| compound | symmetry | case | method | remark | result | expt. |
|---|---|---|---|---|---|---|
| mitrofanovite Pt₃Te₄ | - | V_Pt⁰ defect (next to 6 Te), supercell size: 28 atoms | PBE | - | mean outward displacement of first-shell atoms from the defect site -0.070 Å; maximum host-atom displacement 0.420 Å | - |
| CoRu (112̄0) | R3̄m, rhombohedral | slab thickness = 5.2 Å | PBEsol | not the ground state | mean distance to the closest neighbouring atom 2.439 Å; height difference between the highest and lowest nuclei in the film 3.638 Å; shortest interatomic contact 2.426 Å | - |
| O₃W | Cmcm, orthorhombic | - | LDA | - | calculated largest energy gap near the Fermi level 1.233 eV; calculated energy gap between occupied and unoccupied states 1.233 eV | O3W (phase not stated): band gap = 2.7 eV (indirect, approximate) |
| BiGaNi₂ | Pmn2₁, orthorhombic | - | AM05 | doubtful: the k-mesh, or the interpolation on it, may be too coarse | near-Fermi-level density of states (DOS, window half-width ≈ 0.2 eV) 0.590 states/eV per atom | - |
| LiGaSSe | P3m1 | - | MACE-MPA-0 (machine-learned potential) | - | compression modulus 55 GPa | - |
| N₃Sc₂Y | P4/mmm, tetragonal | Se_N defect (next to 6 Sc), 16.7% Se substitution | r²SCAN | - | lattice parameter along the a axis 3.406 Å; lattice constant c 14.93 Å; doped-site bond distance d_avg, averaged over the 6 nearest neighbours 2.650 Å; ΔV_atom/V_atom 14.22 % | - |
| InS₃Sb₃Se₃ | - | sheet | HSEsol | doubtful | ionization potential 5.61 eV | - |
| GaSe | - | Ga_Se⁰ defect in a sheet, supercell size: 36 atoms | PBEsol | doubtful | WF 5.01 eV | - |
| AsBi₄ClTe₄ | C2/m, monoclinic | sheet, 1 ML | LDA | - | calculated lowest direct bandgap 0.466 eV | - |
| I₄LiNa₃ | R3̄m, rhombohedral | - | PET-OMat-S (machine-learned potential) | - | formation energy -1.35 eV per atom | - |
| CsKNa8Ba2 | P3m1 | - | PBE | - | near-Fermi-level density of states (DOS, window half-width ≈ 0.4 eV) 0.753 states/eV per atom | - |
| defect chalcopyrite CdIn₂Se₄ | - | - | rSCAN | - | effective mass of electrons 0.15 m₀ | CdIn2Se4 (phase not stated): electron mass = 0.15 m_e (approximate, nearly independent of composition across the CdIn2Se4-CdIn2Te4 alloys, thermoelectric power) |
| MoSeTe | R3m | sheet, 3 layers | r²SCAN | doubtful | electron affinity 5.52 eV | - |
| AuLa | Cmcm, orthorhombic | - | PBEsol | - | near-Fermi-level density of states (DOS, window half-width ≈ 0.2 eV) 0.725 states/eV per atom; mean Fermi velocity ⟨vF⟩ 4.382 10⁵ m/s | - |
| CdZnSnGeO6 | R3 | - | r²SCAN | doubtful: it includes the strain energy of another functional's geometry | formation energy -1.66 eV per atom | - |
| Co₃Nb (0001) | P6₃/mmc, hexagonal | slab thickness = 4.1 Å | rSCAN | - | near-Fermi-level density of states (DOS, window half-width ≈ 0.2 eV) 1.765 states/eV per atom | - |
| LaNi₂Si₂ | Fmmm, orthorhombic | - | PET-OMat-S (machine-learned potential) | - | V/N 16.3 A^3/atom | - |
| Cd2Zn2TeSe3 | R3m | - | MACE-MPA-0+D3(BJ) (machine-learned potential) | - | V/N 27.2 A^3/atom | - |
| Br₃Sb | C2/m, monoclinic | sheet, thickness of 2 layers | SCAN | - | ionization potential 6.88 eV | - |
| 3C-Ag (001) | - | slab thickness = 12.2 Å | vdW-DF | - | WF 4.13 eV | work function = 4.64 eV (fcc, single crystal, (001) face) |
| CdSSeZn | R3m, rhombohedral | Ga_Zn defect, site fraction 1/7 | PBE | - | substitution energy E_sub 0.94 eV | - |
| CsH₂Rb | R3̄m, rhombohedral | - | revTPSS | - | effective mass of electrons 0.49 m₀ | - |
| Zr3VO8 | Immm | (001) surface, 6.8 Å film | PBE | - | electron affinity 4.29 eV | - |
| CdHgSeTe | R3m, rhombohedral | - | rev-vdW-DF2 | doubtful: it includes the strain energy of another functional's geometry | formation energy -0.25 eV per atom | - |
| InLiO | P4/mmm, tetragonal | Pb_In defect, site fraction 1/8 | PBEsol | - | near-Fermi-level density of states (DOS, window half-width ≈ 0.4 eV) 0.157 states/eV per atom | - |
| hcp Zn | P63/mmc | (0001) surface, 9.8 Å film | PBE+D3(BJ) | - | WF 4.08 eV | work function = 4.4 eV (single crystal, (0001) face, photoemission) |
| chalcopyrite MgN₂Si | - | V_N⁰ defect, supercell size: 32 atoms | MS2 | - | total magnetic moment per cell 1 μ_B; largest atomic spin magnetic moment 0.131 μ_B | - |
| Ag₅GaTa₂ | P4̄m2, tetragonal | - | PBEsol | doubtful: it includes the strain energy of another functional's geometry | ΔE_mix vs. I4/mmm TaGa₃ and I4/mmm TaAg₃ 21.36 meV atom⁻¹ | - |
| FeMnNiPt (110) | P4mm, tetragonal | slab thickness = 7.6 Å | PBEsol | - | near-Fermi-level density of states (DOS, window half-width ≈ 0.2 eV) 0.883 states/eV per atom; spin polarization near EF -36.57 %; largest atomic spin magnetic moment 3.931 μ_B | - |
| InS₂Tl-III (112̄0) | P6₃/mmc, hexagonal | slab thickness = 5.7 Å | LDA | - | electron affinity 3.98 eV | - |
| AgCu₅Sn₂ | Amm2, orthorhombic | Co_Cu defect (site 1 of 3), site fraction 1/20 | r²SCAN | doubtful: it includes the strain energy of another functional's geometry | substitution energy E_sub 0.70 eV | - |
| FeSe | P63/mmc | (11-20) surface, 7.4 Å film | PBEsol | - | mean distance to the closest neighbouring atom 2.343 Å; height difference between the highest and lowest nuclei in the film 7.322 Å; shortest interatomic contact 2.343 Å | - |